Crystal, Symmetry, System, Theory, Remark, Result, experimental value
WNiP2, P63/mmc, (0001) facet, "learned potential, on a structure that it relaxed and DFT didn't", -, "MLIP adsorption energy of CO at the MLIP-relaxed geometry, without DFT relaxation -1.77 eV", -
SrLaMnTaO6, Pc, -, r²SCAN, -, net spin moment 0.00 μB/atom, -
AuCu3-type GdSn3, -, -, r²SCAN, -, average volume per atom 26.0 Å³/atom, volume = 25.46 Å³/atom (diffraction)
HfCu2Al5, I4/mmm, -, r²SCAN, -, transport spin polarization (negative if minority spins dominate) 0.00 %; lowest Drude plasma frequency in any crystal direction 3.91 eV; largest principal value of the plasma frequency tensor 6.09 eV; product of bulk resistivity and electron mean free path 14.6 10⁻¹⁶ Ω m²; resistivity–mean free path product along the most favorable axis 12.2 10⁻¹⁶ Ω m²; resistivity times electron mean free path along the axis where the product is largest 23.8 10⁻¹⁶ Ω m², -
YP5, P21/m, -, r²SCAN, -, average volume per atom 20.4 Å³/atom, -
Ba7Sr8NiO16, C2/m, -, r²SCAN, the magnetic order is undecided, net spin moment 0.06 μB/atom, -
NaGe2N3, Cmc21, (010) surface, r²SCAN+rVV10, -, E_surf 1.71 J/m2, -
MgCd16Zn16Te24Se8, P1, no spin, r²SCAN+rVV10, -, formation energy per atom -0.55 eV/atom, -